* C6H8ClNO2 (P-1, No. 2): r2SCAN+rVV10 average atomic basin volume of carbon from Bader analysis 9.0 Å³, average atomic basin volume of hydrogen from Bader analysis 4.3 Å³, average atomic basin volume of oxygen from Bader analysis 15.5 Å³, average atomic basin volume of nitrogen from Bader analysis 12.8 Å³, average atomic basin volume of chlorine from Bader analysis 32.3 Å³
* HoTiSi (P4/nmm, No. 129): r²SCAN plasma frequency 2.87 eV, √⟨v_F²⟩ 4.02 ×10⁵ m/s, product of electrical resistivity ρ and carrier mean free path λ 24.8 ×10⁻¹⁶ Ω m², lowest Drude plasma frequency 1.78 eV, maximum plasma frequency 3.29 eV, product of resistivity and electron mean free path along the most favourable axis 19.2 ×10⁻¹⁶ Ω m²
* cubic perovskite RbPbCl3 (Pm-3m): GW (G₀W₀@r2SCAN) calculated minimum direct energy gap 3.85 eV, Z_VBM 0.80, quasiparticle weight at the conduction band minimum 0.82, calculated SOC-corrected band gap 2.55 eV, calculated Eg^dir (with SOC) 2.55 eV
* TiNb2Ge6 (C222, No. 21): r²SCAN imaginary part of the dielectric constant due to interband transitions at 3 eV 22, imaginary part of the dielectric constant due to interband transitions at 5 eV 17
* La2Ir4Sn3Sb (P-4m2, No. 115), 193Ir Mössbauer spectrum: r²SCAN mean IS (vs. metallic Ir) -0.30 mm/s
* Sc4SnSbN (Cmcm): r²SCAN shear modulus G 49.1 GPa, Young modulus 125 GPa, transverse contraction ratio 0.27, crystallographic density Dx 5.08 g/cm³, bulk modulus 91.6 GPa, universal anisotropy index A^U 0.97
* Ti2AlC (R3m, No. 160): r²SCAN (remark: metallic, and in good metals electrons carry most of the heat) κe (Wiedemann–Franz, 300 K) 52 W/m·K, ratio of bulk to shear moduli (K/G) 1.23, compressional wave velocity 8.66 km/s, transverse wave speed cT 5.41 km/s, average acoustic velocity 5.96 km/s, Debye temp. 738 K, lower limit of lattice thermal conductivity 1.9 W/m·K [experimental value: Ti2AlC (211 MAX phase, P63/mmc): Debye temperature 741 K (from elastic constants); Ti2AlC (P63/mmc): longitudinal speed of sound 8.53 km/s (by ultrasonic pulse echo, on a polycrystal), transverse speed of sound 5.298 km/s (polycrystal, ultrasonic speeds of sound)]
* Ni14GaSi (P4/mmm, No. 123): r²SCAN average volume per atom 11 Å3/atom
* CaAuZnGa2 (Imm2, No. 44): r²SCAN real permittivity ε′ at 633 nm -0.49, ε″(633 nm) 25
* Y6AsSe5 (C2/m, No. 12): r²SCAN Y 4d projected DOS at the Fermi level (states/eV per Y atom) 0.72, As 4s projected DOS at the Fermi level (states/eV per As atom) 0.005, As 4p projected DOS at the Fermi level (states/eV per As atom) 0.061, Se 4p projected DOS at the Fermi level (states/eV per Se atom) 0.069
* LiThNSe (R-3m): r2SCAN shifted to the HSE06 gap n∞ 2.44, ion-clamped dielectric constant 5.93, index of refraction at 589 nm 2.55, birefringence Δn at long wavelengths 0.031, Δn(589 nm) 0.032, νd 17
* Yb3Ge8 (P-1, No. 2): r²SCAN reflectance at a wavelength of 450 nm 51 %, reflectance at a wavelength of 550 nm 49 %, reflectance at a wavelength of 633 nm 49 %, reflectance at a wavelength of 650 nm 49 %